Nd3Ni13B2 [No. 191] by PBE → longitudinal speed of sound 5.33 km/s, transverse speed of sound 2.87 km/s, Debye temperature 401 K [experiment: Debye temperature = 285.9 K (calorimetric)]
rock-salt CeS by r2SCAN+rVV10 → formation energy -2.35 eV/atom [experiment: formation enthalpy = -459.4 kJ/mol (298 K)]
Ti3GeC2 [No. 194] by HSE06 → bulk modulus 195 GPa [experiment: bulk modulus = 169 GPa (sound velocities)]
Tm2CdS4 thiospinel by r2SCAN0 → formation energy -2.06 eV/atom
Na3Li(SO4)2·6H2O [No. 161] by HSE06+D3 → calculated least direct gap 7.26 eV
Cs2ZnGe3Se8 [No. 19] by optB86b-vdW → formation energy -0.65 eV/atom
Cs2CuNbSe4 [Fddd], on the r2SCAN+rVV10 structure by HSE06 with spin-orbit coupling → calculated band gap 2.50 eV
carobbiite (KF) by BEEF-vdW → volume 20.7 Å³/atom [experiment: volume = 19.11 Å³/atom (diffraction)]